Computed values

WAlBi in I4mm, no. 107 by PET-MAD-S 1.6 (machine-learned potential) → shear modulus (Hill average) 80.84 GPa, Young's modulus (Hill average) 198.1 GPa, elastic constant C11 224.3 GPa, elastic constant C12 106.5 GPa, elastic constant C13 69.82 GPa, elastic constant C33 164.7 GPa
Al6P3SbAs2 in Pm, no. 6 by PET-MAD-S 1.6 (machine-learned potential) → shear modulus (Hill average) 40.48 GPa, Young's modulus (Hill average) 101.5 GPa, highest zone-centre vibration of the computed cell 422.3 cm⁻¹, energy of mixing from Al2PAs and Al2PSb in the Pm structure 13.30 meV/atom, Poisson's ratio (Hill average) 0.254, Vickers hardness (empirical estimate) 6.112 GPa
CoZn in P63/mmc, no. 194 by PET-OMat-S (machine-learned potential) → shear modulus (Hill average) 48.41 GPa, Young's modulus (Hill average) 130.0 GPa, elastic constant C11 204.6 GPa, elastic constant C12 128.1 GPa, elastic constant C13 86.53 GPa, elastic constant C33 232.1 GPa
Ni2Cu5 in C2/m by PET-OMat-S (machine-learned potential) → shear modulus (Hill average) 62.60 GPa, Young's modulus (Hill average) 166.3 GPa, Poisson's ratio (Hill average) 0.329, longitudinal speed of sound in a polycrystal 5.210 km/s, transverse speed of sound in a polycrystal 2.632 km/s, elastic Debye temperature 390.1 K
In4P2AsSb in R3m by SevenNet-0 (machine-learned potential) → shear modulus (Hill average) 15.57 GPa, Young's modulus (Hill average) 41.61 GPa, elastic constant C11 63.64 GPa, elastic constant C12 30.56 GPa, elastic constant C13 29.99 GPa, elastic constant C33 72.17 GPa
TaWMo2P4 in Pmm2 by PET-OMAD-S (machine-learned potential) → shear modulus (Hill average) 115.1 GPa, Young's modulus (Hill average) 293.8 GPa, Poisson's ratio (Hill average) 0.277
LaY3O4I4 in I4mm by PBE+D3(BJ) → shear modulus (Hill average) 24.03 GPa, Young's modulus (Hill average) 58.60 GPa, highest zone-centre vibration of the computed cell 562.5 cm⁻¹, energy of mixing from LaOI and YOI in the P4/nmm structure 10.99 meV/atom, Poisson's ratio (Hill average) 0.219
CoNiCu in I4mm by PET-OMat-S (machine-learned potential) → shear modulus (Hill average) 77.18 GPa, Young's modulus (Hill average) 201.8 GPa, elastic constant C11 307.1 GPa, elastic constant C12 78.79 GPa, elastic constant C13 143.2 GPa, elastic constant C33 229.0 GPa
HfSeS in Cm, no. 8 by PBE+D3(BJ) → shear modulus (Hill average) 26.77 GPa, Young's modulus (Hill average) 64.58 GPa, energy of mixing from HfSe2 and HfS2 in the P-3m1 structure 2.289 meV/atom, Poisson's ratio (Hill average) 0.206
Ga3Al2P3As2 in R3m, no. 160 by PET-OMat-S (machine-learned potential) → shear modulus (Hill average) 44.27 GPa, Young's modulus (Hill average) 110.0 GPa, elastic constant C11 137.2 GPa, elastic constant C12 42.23 GPa, elastic constant C13 32.95 GPa, elastic constant C33 148.6 GPa
CdZnO2 in Cmmm, no. 65 by DFT-PBE → shear modulus (Hill average) 23.34 GPa, Young's modulus (Hill average) 64.99 GPa
BeAl2O4 in P21/m, no. 11 by MACE-MPA-0 (machine-learned potential) → shear modulus (Hill average) 67.77 GPa, Young's modulus (Hill average) 177.7 GPa, highest zone-centre vibration of the computed cell 874.3 cm⁻¹, Poisson's ratio (Hill average) 0.311, longitudinal speed of sound in a polycrystal 9.347 km/s, transverse speed of sound in a polycrystal 4.894 km/s; vs experimental value: BeAl2O4 (Pnma): shear modulus 160 GPa (single crystal, aggregate average of measured single-crystal elastic constants), Young's modulus 446 GPa, Poisson's ratio 0.3, transverse speed of sound 6.56 km/s (single crystal, aggregate average of measured single-crystal elastic constants); BeAl2O4 (olivine, Pnma): longitudinal speed of sound 11.011 km/s (298 K, Hill average from single-crystal constants, ultrasonic pulse)